Measurements on Rb3AgO2 (P212121) find a volume of 24.55 Å³/atom (diffraction).
Q: What does SevenNet-0 (machine-learned potential) give for Rb3AgO2 (space group R-3c, #167)?
A: The volume is 26.5 Å3/atom.

Q: What does PBEsol give for TaNbC2 (space group R-3m)?
A: The unit cell dimension a is 3.144 Å, the c lattice constant is 15.40 Å, the theoretical density is 11.25 g cm⁻³, the avg. NN distance r_NN is 2.218 Å, the minimum first-shell distance around Nb is 2.233 Å and the maximum first-shell Nb–neighbour separation r_max is 2.233 Å.